InSbSeTe2 in R3m, sheet, 1 layer
functional: LDA
theoretical lowest direct band-gap energy E_dir: 0.544 eV

SrS, (110) film, about 8 Å thick, with Ca for the outermost Sr
functional: HSE06@PBE
theoretical lowest direct band-gap energy E_dir: 3.378 eV

SnSb2Te4 in R-3m, sheet, 2 layers
functional: r²SCAN
theoretical lowest direct band-gap energy E_dir: 0.564 eV

Ge2Si5C in I-4, (100) surface, 10.5 Å film
functional: PBE
theoretical lowest direct band-gap energy E_dir: 0.440 eV

Mo2S3Se in P2_1/m
functional: LDA (VWN)
theoretical lowest direct band-gap energy E_dir: 1.366 eV

GeSi5 in I-4m2, (100) surface, 3.9 Å film, hydrogen-capped
functional: PBEsol
theoretical lowest direct band-gap energy E_dir: 2.014 eV

rock-salt SnTe in Fm-3m, (001) surface, 9.4 Å film
functional: PBEsol
theoretical lowest direct band-gap energy E_dir: 0.196 eV
experiment: bulk SnTe (rock salt, Fm-3m): band gap = 0.18 eV

RbTiPBr2 in P-6m2, (11-20) face, 4.2 Å film
functional: r²SCAN
theoretical lowest direct band-gap energy E_dir: 0.736 eV

2H-WTe2 in P63/mmc, sheet, 1 layer
functional: PBE
theoretical lowest direct band-gap energy E_dir: 1.113 eV

GaTe in R3m, sheet, 3 layers
functional: GLLB-SC
theoretical lowest direct band-gap energy E_dir: 1.488 eV
experiment: GaTe (P63/mmc): smallest direct gap = 1.45 eV (film, optical transmission)

MgTaNbO6 in P-42_1m, (100) face, 9.5 Å film
functional: HSE06
theoretical lowest direct band-gap energy E_dir: 4.388 eV

chalcopyrite AgInS2 in I-42d, (110) face, 6.2 Å film
functional: HSE06@PBE
theoretical lowest direct band-gap energy E_dir: 2.508 eV
experiment: bulk AgInS2 (chalcopyrite, I-42d): band gap = 1.9 eV

SrMgF4 in Cmc2_1
functional: PBE0@PBE
theoretical lowest direct band-gap energy E_dir: 9.686 eV

MgCdZnO3 in P3m1
functional: PBE
theoretical lowest direct band-gap energy E_dir: 0.590 eV

PbSe in Cmcm, sheet, 3 layers
functional: PBEsol
theoretical lowest direct band-gap energy E_dir: 0.918 eV
experiment: bulk PbSe (rocksalt, Fm-3m): smallest direct gap = 0.29 eV (300 K)

cubic InP in F-43m, (110) face, 16.9 Å film
functional: HSE06@PBE
theoretical lowest direct band-gap energy E_dir: 1.499 eV
experiment: bulk InP (F-43m): band gap = 1.35 eV (300 K)

cubic Rb2S, (111) face, 4.5 Å film
functional: HSE06@PBE
theoretical lowest direct band-gap energy E_dir: 2.723 eV

InGaTe2 in P6_3mc, sheet, 1 layer
functional: PBE+D4
theoretical lowest direct band-gap energy E_dir: 1.401 eV

RbYCdAs2 in Cmc2_1
functional: PBE0@PBE
theoretical lowest direct band-gap energy E_dir: 2.043 eV

GaAlN2 in P3m1, (11-20) face, 7.9 Å film
functional: PBE0@PBE
theoretical lowest direct band-gap energy E_dir: 4.141 eV

cubic RbBH4 in F-43m, (001) surface, 7.0 Å film
functional: HSE06
theoretical lowest direct band-gap energy E_dir: 6.694 eV

BiSbTe3 in R3m, sheet, 3 layers
functional: PBE0@PBE
theoretical lowest direct band-gap energy E_dir: 0.964 eV

BSbO4 in I4_1/amd, (110) face, 6.7 Å film
functional: HSE06@PBE
theoretical lowest direct band-gap energy E_dir: 3.291 eV

PbHgS2 in R3m, (11-20) surface, 8.2 Å film
functional: LDA
theoretical lowest direct band-gap energy E_dir: 1.486 eV

Si in C2/m
functional: PBE
theoretical lowest direct band-gap energy E_dir: 0.531 eV
experiment: Si (phase not stated): smallest direct gap = 3.4 eV (4 K)

alpha-GeTe in R3m, (11-20) face, 4.2 Å film
functional: HSE06@PBE
theoretical lowest direct band-gap energy E_dir: 1.229 eV

InGaAlN3 in P3m1, (11-20) face, 6.6 Å film
functional: HSE06@PBE
theoretical lowest direct band-gap energy E_dir: 2.154 eV

CuPt-ordered InAlP2 in R3m, (11-20) surface, 6.0 Å film
functional: HSE06@PBE
theoretical lowest direct band-gap energy E_dir: 1.258 eV
experiment: In0.5Al0.5P (zincblende random alloy, F-43m): smallest direct gap = 2.6 eV (film, low-temperature optical absorption)

Ga2SeS in P-3m1, sheet, 2 layers
functional: PBE+D3
theoretical lowest direct band-gap energy E_dir: 1.713 eV

zinc-blende CdS in F-43m, (110) surface, 6.3 Å film
functional: HSE06@PBE
theoretical lowest direct band-gap energy E_dir: 2.596 eV
experiment: bulk CdS (zincblende, F-43m): band gap = 2.37 eV

CdCl2 in R-3m, sheet, 2 layers
functional: HSE06
theoretical lowest direct band-gap energy E_dir: 5.223 eV
experiment: bulk CdCl2 (R-3m): band gap = 6.4 eV (single crystal, near-normal-incidence reflectance)

ScCdInO4 in R3m, (11-20) surface, 7.0 Å film
functional: PBE
theoretical lowest direct band-gap energy E_dir: 1.495 eV